GaCd$_2$Mg$_5$ (I4/mcm); DFT-r2SCAN; width of the hyperbolic range of photon energy 0.00 eV; chroma C* 1; lightness L* 94; redness a* 1; yellowness b* 0.0; least plasma energy over polarisations 5.43 eV
VBeF$_4$ (Cmcm); DFT-HSE06; calculated band gap 4.68 eV
antiferroelectric WMgPb$_2$O$_6$; DFT-r2SCAN; volume 13.1 Å³/atom [measured: volume 12.90 Å³/atom (diffraction)]
BeAgLiSiTe$_4$ (I-4); a fit to the RPA's screening (on r²SCAN's bands); inverse range of the screening 1.17 Å⁻¹
WRe3C2 (P3m1); DFT-r2SCAN; spin polarisation of the current, negative for the minority spin 0.00 %; lowest plasma frequency of any direction 3.36 eV; highest plasma frequency of any direction 4.44 eV; resistivity times mean free path 14.8 10⁻¹⁶ Ω m²; resistivity times mean free path, along the best axis 13.2 10⁻¹⁶ Ω m²; resistivity times mean free path, along the worst axis 19.4 10⁻¹⁶ Ω m²
SnV6O8F6 (C2/m); DFT-r2SCAN; formation energy -2.76 eV/atom
perovskite HfCaO$_3$; DFT-HSE06; calculated band gap 6.15 eV
Sn$_3$Co$_4$YSb$_9$ (R3); DFT-HSE06; calculated least direct gap 0.54 eV
GaCrB$_2$O$_6$(10-14) slab (R-3); DFT-r2SCAN; surface energy 1.04 J/m2
InTi$_2$P(10-11) slab (P6$_3$/mmc); DFT-r2SCAN; surface energy 1.32 J/m2
AlAsO$_4$ (I4$_1$md), temperature: 300; Boltzmann equation in PET-MAD, on a structure that the potential relaxed and DFT didn't; mean lattice thermal conductivity at 300 K by the Boltzmann equation in a learned potential 26.77 W/(m K); lattice thermal conductivity in its best direction at 300 K by the Boltzmann equation in a learned potential 31.33 W/(m K); lattice thermal conductivity in its worst direction at 300 K by the Boltzmann equation in a learned potential 24.49 W/(m K); ratio of the best direction's lattice thermal conductivity to the worst's at 300 K by the Boltzmann equation in a learned potential 1.28; mean lattice thermal conductivity with one isotope of each element at 300 K by the Boltzmann equation in a learned potential 26.80 W/(m K); mean width of the phonons, as a share of their frequency, at 300 K by the Boltzmann equation in a learned potential 0.86 %
PtFeLiO$_4$ (Imma), double counting: following, bands: pbesol, kelvin: 600, wavelength: 633; PBEsol+DMFT at 600 K with no U on the anions; paramagnet's gap in DMFT's optics 0.9 eV; reflectance at 633 nm by DMFT 18 %; absorption coefficient at 633 nm by DMFT 1.6 per μm; photon energy at which an insulator's absorption reaches 5 per μm by DMFT 2.6 eV; solar absorptance of an insulator's 200 nm film by DMFT 26 %